1. yttrium cadmium bismuth oxide (YCd₂BiO₆) (space group R3): hybrid DFT (HSE06) lattice constant a 5.667 Å, lattice constant c 14.89 Å, density 7.444 g/cm³, mean distance to the nearest neighbour 2.133 Å
2. Cd₈S₆SeTe (space group R3m), ε_[0001] = +1%, uniaxial: DFT (PBEsol) volume 26 Å³ per atom
3. zincblende copper(II) oxide, ε_[110] = +1.2%, uniaxial: DFT (PBEsol) volume 11 Å³ per atom [measured: unstrained CuO (C2/c): volume = 10.13 Å³/atom (diffraction)]
4. yttrium germanide (YGe₃) (space group Cmcm), ε_[010] = -2%, uniaxial: CHGNet 0.3.0 (machine-learned potential) energy relative to the unstrained cell 0.909 meV/atom, uniaxial stress, positive in tension -0.719 GPa
5. In3AlN4 (space group Amm2): DFT (PBEsol) lowest optical phonon at the zone centre (negative if imaginary) 82.51 cm⁻¹, mean lattice thermal conductivity at 300 K 62.62 W/(m K), mean lattice thermal conductivity at 300 K with a single isotope of each element 63.14 W/(m K)
6. Lu₄CS₂ (space group Cmmm): DFT (PBEsol) lowest optical phonon at the zone centre (negative if imaginary) 90.10 cm⁻¹, electron-phonon coupling constant λ 0.253, electrons' mean free path at 300 K 8.754 nm
7. gallium aluminum phosphide (Ga₃Al₂P₅) (space group Imm2): PET-OMat-S (machine-learned potential) volume 21 Å³ per atom
8. Ta2Ru (space group P-3m1): HSE12 volume 16 Å³ per atom